DFT results

Q: What does DFT (PBEsol) give for a (110) film of MgNbCo2 (about 11 Å thick, with Ag for the outermost Mg)?
A: The work function φ is 4.69 eV.

Task: estimate the hybrid DFT (HSE06) result for Hf₂ScN₃(10-10) surface (P-3m1, trigonal) (d_slab = 11.0 Å).
Answer: work function φ 4.23 eV

Q: What does DFT (r2SCAN) give for CrMoTa₄(110) surface (P4/mmm, tetragonal) (d_slab = 4.5 Å)?
A: The work function φ is 4.60 eV.

Task: estimate the hybrid DFT (HSE06) result for PdLaSi(11-20) surface (P6₃/mmc, hexagonal) (d_slab = 8.4 Å).
Answer: work function φ 3.80 eV

Task: estimate the r2SCAN+SOC result for AuCaSr₂(010) surface (Pnma, orthorhombic) (d_slab = 20.6 Å).
Answer: work function φ 2.56 eV

Task: estimate the hybrid DFT (HSE06) result for Y₃CBi(100) surface (P4/mbm, tetragonal) (d_slab = 10.3 Å).
Answer: work function φ 2.84 eV

Task: estimate the hybrid DFT (HSE06) result for a (110)-oriented slab of Zr₄ScN₅ (≈10-Å-thick layer, film plane {210} in the underlying cubic frame).
Answer: work function φ 2.22 eV

Task: estimate the HSE03 result for MnRaSbF(100) surface (P4/nmm, tetragonal) (d_slab = 9.0 Å) (remark: not the ground state; doubtful).
Answer: work function φ 2.50 eV

Task: estimate the DFT (r2SCAN) result for Ti₂HfC(100) surface (Cmmm, orthorhombic) (d_slab = 6.9 Å).
Answer: work function φ 4.12 eV

Q: What does rMS-RPBEl give for orthorhombic tungsten monophosphide(010) surface (d_slab = 8.1 Å)?
A: The work function φ is 4.38 eV.

Task: estimate the DFT (r2SCAN) result for a free-standing 2D crystal of RhNb₂S₆.
Answer: work function φ 6.15 eV

Task: estimate the DFT (r2SCAN) result for the (010) surface of Nb5Ru6Pd (Immm) (10.1 Å film).
Answer: work function φ 4.06 eV

Q: What does DFT (PBEsol) give for orthorhombic FeLuO₃(100) surface (Pnma, orthorhombic) (d_slab = 5.5 Å) (remark: doubtful)?
A: The work function φ is 4.23 eV.
Measurements on FeLuO3 (hexagonal, P63cm) find a work function of 4.6 eV (film, (001) face, UPS).

Task: estimate the r2SCAN+SOC result for AlAg₄Au(010) surface (Cmmm, orthorhombic) (d_slab = 12.5 Å) (remark: doubtful).
Answer: work function φ 4.32 eV

Task: estimate the hybrid DFT (HSE06) result for InPd₂La₃Mg₃(10-10) surface (P-62m, hexagonal) (d_slab = 6.5 Å).
Answer: work function φ 2.64 eV

Q: What does DFT (PBEsol) give for Al₂GaMg₂(001) surface (P2/m, monoclinic) (d_slab = 13.8 Å)?
A: The work function φ is 4.19 eV.